Calculated properties

Calculations on oxygen replacing phosphorus (O_P) (site 1 of 2) in BP (P3m1, trigonal) (1 in 18) with rev-vdW-DF2 yield an energy of substitution of -0.05 eV. Calculations on Ta2W2Se7Te (P1) with optB88-vdW yield a density of states within about 0.4 eV of the Fermi energy of 0.481 states/eV per atom. Calculations on the (100) CeIr2P2 surface (P4/nmm, tetragonal) (4.1 Å film) with DFT (PBE) yield a density of states within about 0.2 eV of the Fermi energy of 1.296 states/eV per atom. With HSE06@PBE, we obtain for an atomically thin sheet of r-BN (1 layer) a calculated bandgap energy of 5.66 eV. Experiment gives BN (R3m) an optical gap of 6.15 eV (film, 1 layer, 4 K, deep-UV reflectance contrast).